Task: estimate the DFT-r2SCAN result for HfV4 [C2/m] (remark: doubtful: it relaxed to a cell whose proportions differ from the given one's by over 8%; without LO-TO splitting).
Answer: highest zone-center phonon frequency 273 cm-1

Q: What does DFT-r2SCAN give for orthorhombic AgAlO2 (remark: without LO-TO splitting)?
A: The highest zone-center phonon frequency is 871 cm-1.
In the lab, AgAlO2 (3-layer polytype, R-3m) shows a highest zone-centre phonon of 711 cm⁻¹ (powder, Raman).